Simulation summary

Q: What does MACE-MPA-0 (machine-learned potential) give for L12 zirconium trialuminide in Pm3̄m?
A: The shear modulus (Hill average) is 61.64 GPa, the Young's modulus (Hill average) is 155.0 GPa, the elastic constant C11 is 169.6 GPa, the elastic constant C12 is 74.82 GPa, the elastic constant C44 is 73.52 GPa and the Poisson's ratio (Hill average) is 0.257.
In the lab, ZrAl3 (I4/mmm) shows a Young's modulus of 200 GPa (295 K, Berkovich nanoindentation) and a Poisson's ratio of 0.19 (single crystal).

Q: What does MACE-MPA-0 (machine-learned potential) give for NiAg2Hg in C2/m?
A: The shear modulus (Hill average) is 20.95 GPa, the Young's modulus (Hill average) is 58.03 GPa, the Poisson's ratio (Hill average) is 0.385, the longitudinal speed of sound in a polycrystal is 3.118 km/s, the transverse speed of sound in a polycrystal is 1.348 km/s and the elastic Debye temperature is 176.0 K.

Task: estimate the PET-OMat-S (machine-learned potential) result for Re2AlB2 in Cmmm.
Answer: shear modulus (Hill average) 123.7 GPa, Young's modulus (Hill average) 324.4 GPa, Poisson's ratio (Hill average) 0.311, longitudinal speed of sound in a polycrystal 5.895 km/s, transverse speed of sound in a polycrystal 3.085 km/s and elastic Debye temperature 465.4 K

Q: What does PET-MAD-S 1.6 (machine-learned potential) give for NbTaCN in P3m1?
A: The shear modulus (Hill average) is 169.0 GPa, the Young's modulus (Hill average) is 419.1 GPa, the elastic constant C11 is 483.3 GPa, the elastic constant C12 is 170.0 GPa, the elastic constant C13 is 130.7 GPa and the elastic constant C33 is 588.9 GPa.

Q: What does PET-OMat-S (machine-learned potential) give for AgNaSe in P4/nmm?
A: The shear modulus (Hill average) is 16.70 GPa, the Young's modulus (Hill average) is 43.26 GPa, the elastic constant C11 is 65.50 GPa, the elastic constant C12 is 14.24 GPa, the elastic constant C13 is 24.53 GPa and the elastic constant C33 is 59.97 GPa.

Q: What does GGA-PBE give for In3GaN4 in Pm-3m?
A: The shear modulus (Hill average) is 97.28 GPa, the Young's modulus (Hill average) is 243.8 GPa, the elastic constant C11 is 255.2 GPa, the elastic constant C12 is 119.6 GPa, the elastic constant C44 is 123.9 GPa and the Poisson's ratio (Hill average) is 0.253.

Task: estimate the PET-MAD-S 1.6+D3(BJ) (machine-learned potential) result for HfPI in P3m1.
Answer: shear modulus (Hill average) 22.04 GPa, Young's modulus (Hill average) 53.08 GPa, elastic constant C11 96.75 GPa, elastic constant C12 17.06 GPa, elastic constant C13 7.53 GPa and elastic constant C33 39.21 GPa

Q: What does MACE-MPA-0 (machine-learned potential) give for C₅Si₇ in P3m1?
A: The shear modulus (Hill average) is 92.13 GPa, the Young's modulus (Hill average) is 225.9 GPa, the elastic constant C11 is 262.4 GPa, the elastic constant C12 is 74.25 GPa, the elastic constant C13 is 61.61 GPa and the elastic constant C33 is 320.9 GPa.

Q: What does SevenNet-l3i5 (machine-learned potential) give for scandium orthoaluminate (ScAlO₃) in R32?
A: The shear modulus (Hill average) is 95.69 GPa, the Young's modulus (Hill average) is 246.9 GPa, the elastic constant C11 is 351.9 GPa, the elastic constant C12 is 154.0 GPa, the elastic constant C13 is 117.2 GPa and the elastic constant C33 is 295.7 GPa.
As measured, ScAlO3 (perovskite, Pnma) has a shear modulus of 140 GPa (isotropic aggregate).

Q: What does GGA-PBEsol give for perovskite magnesium metagermanate in Pnma?
A: The shear modulus (Hill average) is 117.0 GPa, the Young's modulus (Hill average) is 293.9 GPa, the Poisson's ratio (Hill average) is 0.256, the longitudinal speed of sound in a polycrystal is 8.283 km/s and the transverse speed of sound in a polycrystal is 4.742 km/s.
In experiments on MgGeO3 (ilmenite structure, R-3), the longitudinal speed of sound is 7.97 km/s (polycrystal) and the transverse speed of sound is 4.21 km/s (polycrystal).

Q: What does r²SCAN give for hafnium dioxide (HfO₂) in P4₂/nmc?
A: The shear modulus (Hill average) is 71.43 GPa, the Young's modulus (Hill average) is 192.3 GPa, the elastic constant C11 is 410.4 GPa, the elastic constant C12 is 253.7 GPa and the elastic constant C13 is 70.19 GPa.
When HfO2 (P21/c) is measured, the shear modulus is 109.2 GPa (powder, sonic resonance at room temperature). When HfO2 (monoclinic, P21/c) is measured, the Young's modulus is 240 GPa (298 K).

Q: What does PET-MAD-S 1.6 (machine-learned potential) give for ordered AgSn₀.₅Si₀.₅ in Pmn2₁?
A: The shear modulus (Hill average) is 12.63 GPa, the Young's modulus (Hill average) is 35.75 GPa, the Poisson's ratio (Hill average) is 0.415, the longitudinal speed of sound in a polycrystal is 3.390 km/s, the transverse speed of sound in a polycrystal is 1.293 km/s and the elastic Debye temperature is 161.1 K.

Task: estimate the PET-MAD-S 1.6 (machine-learned potential) result for ordered Hf₀.₅Ti₀.₅N in P6̄m2.
Answer: shear modulus (Hill average) 189.2 GPa, Young's modulus (Hill average) 447.1 GPa, elastic constant C11 511.4 GPa, elastic constant C12 103.6 GPa, elastic constant C13 75.98 GPa and elastic constant C33 574.4 GPa

Task: estimate the PET-OMat-S (machine-learned potential) result for CuGaSTe in Pm.
Answer: shear modulus (Hill average) 7.14 GPa, Young's modulus (Hill average) 19.28 GPa, Poisson's ratio (Hill average) 0.350, longitudinal speed of sound in a polycrystal 2.623 km/s, transverse speed of sound in a polycrystal 1.260 km/s and elastic Debye temperature 140.5 K

Task: estimate the PET-OMat-S (machine-learned potential) result for CdHg4ZnS6 in Cm.
Answer: shear modulus (Hill average) 18.83 GPa, Young's modulus (Hill average) 50.40 GPa, Poisson's ratio (Hill average) 0.338, longitudinal speed of sound in a polycrystal 3.486 km/s, transverse speed of sound in a polycrystal 1.723 km/s and elastic Debye temperature 195.4 K

Task: estimate the PET-OMAD-S+D3(BJ) (machine-learned potential) result for Zn6S5Se in P-4m2.
Answer: shear modulus (Hill average) 32.16 GPa, Young's modulus (Hill average) 84.94 GPa, elastic constant C11 132.2 GPa, elastic constant C12 39.15 GPa, elastic constant C13 65.88 GPa and elastic constant C33 103.8 GPa

Q: What does MACE-MPA-0+D3(BJ) (machine-learned potential) give for Cu₇TlO₄ in P2/m?
A: The shear modulus (Hill average) is 11.20 GPa, the Young's modulus (Hill average) is 31.95 GPa, the Poisson's ratio (Hill average) is 0.426, the longitudinal speed of sound in a polycrystal is 3.533 km/s, the transverse speed of sound in a polycrystal is 1.266 km/s and the elastic Debye temperature is 177.1 K.

Q: What does MACE-MPA-0 (machine-learned potential) give for Ni₆PtRuSi₈ in Pm?
A: The shear modulus (Hill average) is 72.44 GPa and the Young's modulus (Hill average) is 189.9 GPa.

Q: What does MACE-MPA-0 (machine-learned potential) give for SnMn₂V in Fm3̄m?
A: The shear modulus (Hill average) is 57.53 GPa, the Young's modulus (Hill average) is 148.7 GPa, the elastic constant C11 is 178.3 GPa, the elastic constant C12 is 90.02 GPa, the elastic constant C44 is 68.66 GPa and the Poisson's ratio (Hill average) is 0.292.

Q: What does PET-OMat-S (machine-learned potential) give for ordered PdGe₀.₃₇₅Si₀.₆₂₅ in Cm?
A: The shear modulus (Hill average) is 46.37 GPa and the Young's modulus (Hill average) is 124.7 GPa.

Q: What does PET-OMat-S (machine-learned potential) give for MoHfN₂ in P3̄m1?
A: The shear modulus (Hill average) is 154.8 GPa, the Young's modulus (Hill average) is 390.8 GPa, the elastic constant C11 is 410.9 GPa, the elastic constant C12 is 113.9 GPa, the elastic constant C13 is 237.8 GPa and the elastic constant C33 is 573.2 GPa.

Task: estimate the SevenNet-0 (machine-learned potential) result for Ga₂AlP₃ in I4̄m2.
Answer: shear modulus (Hill average) 28.50 GPa, Young's modulus (Hill average) 75.87 GPa, elastic constant C11 117.1 GPa, elastic constant C12 47.46 GPa, elastic constant C13 60.43 GPa and elastic constant C33 102.3 GPa

Q: What does SevenNet-l3i5 (machine-learned potential) give for PtCdH₆ in R3̄?
A: The shear modulus (Hill average) is 3.55 GPa, the Young's modulus (Hill average) is 10.03 GPa, the elastic constant C11 is 27.07 GPa, the elastic constant C12 is 12.48 GPa, the elastic constant C13 is 13.42 GPa and the elastic constant C33 is 40.44 GPa.

Q: What does MACE-MPA-0 (machine-learned potential) give for FeCoB in Cm?
A: The shear modulus (Hill average) is 142.1 GPa and the Young's modulus (Hill average) is 354.5 GPa.

Q: What does rigid-ion Morse (force field) give for zinc tin trioxide (ZnSnO₃) in R32?
A: The shear modulus (Hill average) is 75.57 GPa, the Young's modulus (Hill average) is 195.8 GPa, the elastic constant C11 is 268.6 GPa, the elastic constant C12 is 112.8 GPa, the elastic constant C13 is 97.58 GPa and the elastic constant C33 is 285.8 GPa.

Task: estimate the MACE-MPA-0 (machine-learned potential) result for Ru₂LaNaO₆ in P4/mmm.
Answer: shear modulus (Hill average) 47.36 GPa, Young's modulus (Hill average) 130.2 GPa, elastic constant C11 235.4 GPa, elastic constant C12 126.6 GPa, elastic constant C13 141.2 GPa and elastic constant C33 268.2 GPa

Task: estimate the CHGNet 0.3.0 (machine-learned potential) result for VLiO₂ in P4/mmm (remark: not the ground state).
Answer: shear modulus (Hill average) 38.50 GPa, Young's modulus (Hill average) 105.9 GPa, elastic constant C11 162.2 GPa, elastic constant C12 97.54 GPa, elastic constant C13 123.2 GPa and elastic constant C33 373.5 GPa

Task: estimate the PET-OMat-S (machine-learned potential) result for Y3Ag4 in R-3.
Answer: shear modulus (Hill average) 21.26 GPa, Young's modulus (Hill average) 57.54 GPa, elastic constant C11 94.07 GPa, elastic constant C12 49.90 GPa, elastic constant C13 50.27 GPa and elastic constant C33 100.2 GPa

Q: What does SevenNet-l3i5 (machine-learned potential) give for ordered W₀.₅Mo₀.₅N in P3̄m1?
A: The shear modulus (Hill average) is 123.1 GPa, the Young's modulus (Hill average) is 327.3 GPa, the elastic constant C11 is 472.5 GPa, the elastic constant C12 is 246.7 GPa, the elastic constant C13 is 210.6 GPa and the elastic constant C33 is 617.8 GPa.

Task: estimate the MACE-MPA-0 (machine-learned potential) result for spinel tin(IV) nitride.
Answer: shear modulus (Hill average) 78.67 GPa, Young's modulus (Hill average) 203.3 GPa, elastic constant C11 235.1 GPa, elastic constant C12 126.8 GPa, elastic constant C44 101.0 GPa and Poisson's ratio (Hill average) 0.292
Measurements on it find a shear modulus of 64 GPa (γ, spinel, nanoindentation).

Task: estimate the SevenNet-0 (machine-learned potential) result for CdLa in Pm3̄m (on the lattice of LaZn).
Answer: shear modulus (Hill average) 8.12 GPa, Young's modulus (Hill average) 23.48 GPa, elastic constant C11 72.26 GPa, elastic constant C12 71.30 GPa, elastic constant C44 24.82 GPa and Poisson's ratio (Hill average) 0.445

Task: estimate the r²SCAN result for cassiterite (stannic oxide).
Answer: shear modulus (Hill average) 100.5 GPa, Young's modulus (Hill average) 260.1 GPa, elastic constant C11 262.5 GPa, elastic constant C12 176.0 GPa and elastic constant C13 152.3 GPa
As measured, it has a shear modulus of 98 GPa (polycrystal, 293 K), a Young's modulus of 263 GPa (298 K), a C11 of 262 GPa (single crystal, ultrasonic pulse superposition), a C12 of 177.2 GPa (cassiterite (rutile structure), 298 K) and a C13 of 155.5 GPa (cassiterite (rutile structure), 298 K).